First-principles data

SnSi4C3Ge2 (space group Cm), neutral Si-site vacancy (VSi) (site 3 of 4), 30-atom supercell by GFN1-xTB (tight binding) -> density of states N(E) averaged over approximately EF ± 0.4 eV 0.330 states/eV per atom
Mo2WNbS8 (space group Pmm2) by rev-vdW-DF2 -> atomic volume 18.4 Å³ per atom
NbInP2Br2 (space group Pm), 2D sheet, 2-layer by HSE06@PBE -> calculated lowest direct bandgap 1.352 eV
ZnGa2S4 (space group I-42m), (101) surface, 13.9 Å film by r²SCAN (remark: doubtful: it includes the strain energy of another functional's geometry) -> γ_surf 0.63 J m-2
InBP2 (space group R3m) by WC -> lowest q = 0 optical phonon frequency ν_opt (minus sign if imaginary) 83.10 cm^-1
AuIn4 (space group Ccce), (110) surface, 5.6 Å film by GGA-PBEsol -> work function Φ 4.16 eV
Cd2CaAs2 (space group P-3m1), neutral Cd self-interstitial (Cd(i)), 30-atom supercell by GGA-PBE (remark: doubtful) -> total spin moment ms of the cell 0.203 Bohr magnetons, highest spin magnetic moment among all atomic sites 0.037 Bohr magnetons
perovskite lanthanum indate by GGA-PBEsol -> atomic volume 13.9 Å³ per atom [measured: volume 13.97 Å³/atom (295 K, diffraction)]
alpha-bismuth oxide (space group P21/c), (010) face, d_slab = 4.0 Å by HSE06@PBE -> ionization potential (IP) 6.21 eV
GeSi5 (space group Imm2), (100) face, slab thickness 3.9 Å, H-passivated by SCAN -> electron affinity (EA) 2.95 eV
VSe (vanadium monoselenide) (space group P63/mmc) by GGA-PBEsol -> magnetic moment 1.02 Bohr magnetons per atom
AlB3N2P2 (space group Cm), neutral B-site vacancy (VB) (site 1 of 3), 32-atom host supercell, chemical potentials taken from the elemental phases by PBE+D3(BJ) -> formation energy E_f 2.67 eV